First-principles data

Al₃Pt₂ (space group P-3m1), -1.2% uniaxial deformation along [0001]
functional: r2SCAN meta-GGA
remark: without LO-TO splitting
ω_max(Γ): 375 cm-1

Tl₂AgMnTe₄ (space group I-42m)
functional: HSE12s
calculated Eg: 0.00 eV

LiMnIrO6 (space group P-31m)
functional: vdW-DF2
remark: doubtful: the average over energy may be far from the value at the Fermi level itself, and can even change the other way
density of states N(E) averaged over approximately EF ± 0.4 eV: 0.609 states/eV per atom

SnCu₇ (space group Fm-3m)
functional: vdW-DF2
calculated Eg: 0.00 eV

Ni₃Pt₃Ti₂ (space group Pmmm), -1% uniaxial deformation along [010]
functional: EAM (force field)
volume per atom: 13.7 Å^3/atom

Ag4SiGeS6 (space group Cm), at 2 GPa
functional: PET-OMat-S+D3(BJ) (machine-learned potential)
volume per atom: 20.2 Å^3/atom

Ga₃InN₃As (space group R3m)
functional: DFT (PBEsol)
heat of formation: -0.32 eV/atom

Mn₄WTa₅ (space group P4/mmm)
functional: HISS
density of states N(E) averaged over approximately EF ± 0.2 eV: 0.284 states/eV per atom

ilmenite SnCdO₃ (space group R-3)
functional: PET-MAD-S 1.6 (machine-learned potential)
bulk modulus K: 152 GPa
observed: SnCdO3 (phase not stated): bulk modulus 185 GPa

MgCd₅STe₅ (space group Pmm2)
functional: HSE06 hybrid DFT
absorption edge at α = 10 μm⁻¹: 3.066 eV
spectral reflectance at 589 nm: 22.43 %
index of refraction at 589 nm: 2.786
extinction coefficient at 589 nm: 0.181
index of refraction at 193 nm: 1.876
extinction coefficient at 193 nm: 1.848

MoPt2Co (space group Cmcm), on the lattice of MoRh2Co
functional: DFT (PBEsol)
net magnetic moment μ: 0.16 Bohr magnetons per atom

In₈AlGaP₆Bi₄ (space group C2)
functional: r2SCAN meta-GGA
heat of formation: -0.19 eV/atom

AgTaO3 (space group Pm-3m)
functional: HSE06 hybrid DFT
crystallographic density Dx: 9.025 g cm⁻³
mean NN distance: 2.143 angstrom
a-axis length: 3.957 angstrom
average of the 12 shortest interatomic distances from the Ag site: 2.798 angstrom
observed: AgTaO3 (perovskite type): density 9.244 g/cm³ (X-ray cell volume)

C12H16Cl4N2O6Pt (space group P-1)
functional: HSE06+D3(BJ)
remark: without LO-TO splitting
ω_max(Γ): 3712 cm-1

TaSiGe (space group P3₁12), -1.6% uniaxial deformation along [0001]
functional: HSE06 hybrid DFT
calculated Eg: 0.00 eV
observed: unstrained TaSiGe (phase not stated): band gap 0 eV (metallic, no gap)

HfTi4C5 (space group R-3m)
functional: HSE06 hybrid DFT
remark: doubtful: it includes the strain energy of another functional's geometry
heat of formation: -1.00 eV/atom

Al₄AgCo₂Ir (space group C2/m), R-3m-type ordering
functional: DFT (PBEsol)
a-axis length: 7.247 angstrom
lattice parameter b: 4.167 angstrom
cell length c: 7.292 angstrom
crystallographic density Dx: 8.422 g cm⁻³
mean NN distance: 2.505 angstrom

Mo₅Nb₂ (space group C2/m), ε_biax = +1.5% in the (001) plane
functional: HISS
density of states N(E) averaged over approximately EF ± 0.2 eV: 0.398 states/eV per atom
strain-induced change in total energy: 10.88 meV atom⁻¹
average in-plane stress (tensile positive): 6.847 GPa

CdCs₂F₄ (space group I4/mmm)
functional: MACE-MPA-0 (machine-learned potential)
volume per atom: 22.4 Å^3/atom

Ge₅STe₄ (space group C2/m)
functional: HSE06 hybrid DFT
calculated smallest valence-to-conduction band gap at the same k-point: 0.499 eV

Ti₄O₅ (space group I4/m), ε_biax = +1% in the (001) plane
functional: HSE06 hybrid DFT
calculated Eg: 0.00 eV

W₂NbTa (space group Pmmm), ε_biax = +1.5% in the (001) plane
functional: rSCAN
density of states N(E) averaged over approximately EF ± 0.2 eV: 0.713 states/eV per atom
mean Fermi speed: 6.545 10⁵ m/s

SnTiBa₂O₆ (space group Fm-3m)
functional: HSE06 hybrid DFT
volume per atom: 13.3 Å^3/atom

In₂MgSiN₄ (space group I-42m)
functional: PET-OMat-S (machine-learned potential)
single-crystal elastic constant C44: 105.8 GPa
ν_VRH: 0.277
polycrystalline longitudinal sound velocity: 6.712 km s⁻¹
S-wave velocity of the polycrystalline material: 3.728 km s⁻¹
Debye temperature (elastic): 521.6 K

W (space group Im-3m)
functional: vdW-DF2
bulk modulus K: 268 GPa
observed: bulk modulus 311 GPa (293 K)

hexagonal diamond (C)
functional: mBEEF
volume per atom: 5.6 Å^3/atom
observed: volume 5.66 Å³/atom (diffraction)

Ir₂MgS₆ (space group Cmmm)
functional: DFT-LDA
density of states N(E) averaged over approximately EF ± 0.4 eV: 0.759 states/eV per atom

Mo₃TaSe₃Te₅ (space group P3m1)
functional: rev-vdW-DF2
crystallographic density Dx: 7.832 g cm⁻³
mean NN distance: 2.660 angstrom
a-axis length: 3.480 angstrom
cell length c: 27.17 angstrom
average of the 6 shortest interatomic distances from the Ta site: 2.776 angstrom

ZnPt₂Fe (space group P4/mmm), ε_biax = +1.2% in the (001) plane
functional: MACE-MPA-0 (machine-learned potential)
volume per atom: 14.5 Å^3/atom

Cu₂Tl₂STe (space group Amm2)
functional: PBE0
calculated smallest valence-to-conduction band gap at the same k-point: 1.573 eV

SnCoCu₂Se₄ (space group I-42m)
functional: DFT (PBEsol)
net magnetic moment μ: 0.31 Bohr magnetons per atom

C₈H₁₀N₂O₃ (space group Cc), external pressure of 8 GPa
functional: PET-OMat-S+D3(BJ) (machine-learned potential)
volume per atom: 7.1 Å^3/atom
observed: C8H10N2O3 (Cc) at ambient pressure: volume 10.17 Å³/atom (223 K, diffraction)